Calculated properties

Mg2Zn3O5 in R3m, +0.8% biaxial strain in the (0001) plane
functional: vdW-DF-cx
theoretical minimum direct band gap: 1.253 eV
lab value: Zn0.6Mg0.4O (alloy, wurtzite, P63mc): optical gap = 4.35 eV (film, 298 K, direct-gap plot, excitonic edge, barrier layer, optical transmittance)

chalcopyrite MgP₂Si
functional: DFT (PBE)
volume per atom: 21 A^3/atom
lab value: volume = 20.65 Å³/atom (diffraction)

monoclinic N₄NbRu₂V in Cm, monoclinic, +2.4% isotropic strain within the (001) plane
functional: PET-OMAD-S (machine-learned potential)
volume per atom: 10 A^3/atom

monoclinic PdPt₃Si₄ in Pm, monoclinic
functional: PET-OMAD-S (machine-learned potential)
GH: 64.67 GPa
aggregate Young's modulus Y (VRH): 173.1 GPa